First-principles data

Cu2CdSnO4 (P-3m1); DFT-r2SCAN; total magnetic moment per atom: 0.07 μB per atom
Ge3SSe3Sn (Pmm2, no. 25), uniaxial strain ε = +0.75% along [001]; DFT-PBEsol; a-axis length: 3.917 Å; unit-cell parameter b: 5.636 Å; lattice parameter c: 8.125 Å; calculated density: 5.606 g/cm3; mean nearest-neighbour distance: 2.666 Å; minimum first-shell distance around Se: 2.630 Å
ZrHf3O8 (zirconium hafnium oxide) (Cmmm, no. 65); B3LYP; computed minimum direct band gap: 5.759 eV
HgSbS2 (R-3m), on the lattice of AuSbS2; DFT-PBE; density of states within about 0.2 eV of the Fermi energy: 0.436 states/eV per atom; average Fermi velocity: 6.940 10⁵ m/s
Eu2ZnO3 (europium zinc oxide) (C2/c, no. 15); PBE+U; maximum site-projected spin moment: 6.730 Bohr magnetons
Cd2ZnTe3 (P3m1), -3.6% biaxial strain in the (0001) plane; DFT-PBE; atomic volume: 32.4 Å³ per atom
YScN2 (yttrium scandium nitride) (P4/mmm, no. 123); DFT-r2SCAN; mh* (harmonic average over directions): 0.364 m_0
Ta2CrV2N5 (tantalum chromium vanadium nitride) (P3m1, no. 156), uniaxial strain ε = -0.5% along [0001]; CHGNet 0.3.0 (machine-learned potential); E_strain: 0.272 meV atom⁻¹; applied uniaxial stress (σ > 0 for tension): -1.890 GPa
ReMoO6 (rhenium molybdenum oxide) (P4/mmm, no. 123), at p = 2.5 GPa; DFT-r2SCAN; density of states within about 0.2 eV of the Fermi energy: 0.157 states/eV per atom
HfNbSTe3 (P3m1, no. 156), at the lattice parameters of NbReSTe3; DFT (LDA); density of states within about 0.2 eV of the Fermi energy: 0.884 states/eV per atom
Nd2HgSnO6 (neodymium mercury tin oxide) (P4/mmm, no. 123); DFT-PBEsol; total magnetic moment per atom: 0.67 μB per atom
argutite (germanium dioxide); PET-OMAD-S+D3(BJ) (machine-learned potential); Hill-averaged shear modulus GH: 122.1 GPa; aggregate Young's modulus Y (VRH): 312.2 GPa; single-crystal elastic constant C11: 278.1 GPa; single-crystal elastic constant C12: 206.4 GPa; single-crystal elastic constant C13: 165.8 GPa; single-crystal elastic constant C33: 541.2 GPa; vs experimental value: shear modulus = 150 GPa (tetragonal, isotropic average), Young's modulus = 378 GPa (tetragonal), C11 = 337.2 GPa (single crystal, ultrasonics), C12 = 188.2 GPa (rutile structure, 298 K), C13 = 187.4 GPa (rutile structure, 298 K), C33 = 599.4 GPa (single crystal, ultrasonics)
GeO4Ti (P-42_1m, no. 113), at the lattice parameters of GeSiO4; DFT-PBEsol; mh* (harmonic average over directions): 1.457 m_0
Ge3SnS2Te2 (P4/mmm), at 1 GPa; PET-OMAD-S (machine-learned potential); atomic volume: 23.7 Å³ per atom
Ba2AuGaCl8 (P4mm); PBE+D3(BJ); calculated density: 4.204 g/cm3; mean nearest-neighbour distance: 2.675 Å; a-axis length: 4.900 Å; lattice parameter c: 13.57 Å; mean first-shell distance at the Cl site: 3.098 Å
Na2CrO2 (sodium chromium oxide) (Immm, no. 71); TPSS; total magnetic moment per atom: 0.68 μB per atom